r²SCAN predicts that Os2Ga5Si (Pc) has an atomic volume of 17.4 A^3/atom.

r²SCAN predicts that clathrate-I germanium has an atomic volume of 25.8 A^3/atom. Experimentally, Ge (Fd-3m) has a volume of 22.64 Å³/atom (298 K, diffraction).

r2SCAN+rVV10 gives tetragonal CuSbAs2 (P-4m2, #115) an atomic volume of 23.8 A^3/atom.

r²SCAN predicts that hexagonal Ga2ZnLu2O7 (P63mc, #186) has an atomic volume of 11.9 A^3/atom.

r²SCAN gives trigonal Nb3Lu6C8 (P-31m, #162) an atomic volume of 13.9 A^3/atom.

r2SCAN+rVV10 predicts that Al2SnS4 (I4) has an atomic volume of 22.9 A^3/atom.

r²SCAN gives tetragonal Pt5Ni2Co5 (P4/mmm, #123) an atomic volume of 12.9 A^3/atom.

r2SCAN+U gives rhombohedral CrMn2SbO6 (R32, #155) an atomic volume of 11.2 A^3/atom. As measured, CrMn2SbO6 (P21/c) has a volume of 10.63 Å³/atom (300 K, diffraction).

SCAN predicts that orthorhombic Ba4Sb2O (Cmcm, #63) has an atomic volume of 36.4 A^3/atom. Experiment gives Ba4Sb2O (I4/mmm) a volume of 33.55 Å³/atom (diffraction).

r²SCAN gives orthorhombic Hf3Si4SbTe (Cmcm, #63) an atomic volume of 18.8 A^3/atom.

r²SCAN gives tetragonal AlGa2N3 (P-4m2, #115) an atomic volume of 11.1 A^3/atom.

r²SCAN predicts that MgPt(BO3)2 (R-3) has an atomic volume of 9.2 A^3/atom.

r²SCAN gives Co2Ni8Ge (C2/m) an atomic volume of 10.8 A^3/atom.

r2SCAN+rVV10 predicts that orthorhombic In4TiZr3Si6Te2 (Amm2, #38) has an atomic volume of 20.3 A^3/atom.

r²SCAN predicts that hexagonal Zr3Te4 (P63/m, #176) has an atomic volume of 30.6 A^3/atom.

r²SCAN predicts that Sr3LaH9 (P4/mmm) has an atomic volume of 14.6 A^3/atom.

r²SCAN gives monoclinic Hf6Sc5N12 (C2/m, #12) an atomic volume of 11.9 A^3/atom.

r²SCAN predicts that TiNi8Rh3Pt5Zn2Al13 (P1) has an atomic volume of 13.0 A^3/atom.

r2SCAN+U+rVV10 gives NiV2F12 (P21) an atomic volume of 11.8 A^3/atom.

HSE06+D3 gives monoclinic N8O15PdP8F48 (Cm, #8) an atomic volume of 12.7 A^3/atom.

r²SCAN gives tetragonal ThBe4N4 (I4/m, #87) an atomic volume of 8.8 A^3/atom.

r²SCAN gives orthorhombic Ir6Nd2La (Imma, #74) an atomic volume of 18.8 A^3/atom.

r2SCAN+rVV10 gives cubic GeSO6Se (P213, #198) an atomic volume of 12.4 A^3/atom.

r²SCAN gives SrSc2Hf2N5 (C2/m) an atomic volume of 12.6 A^3/atom.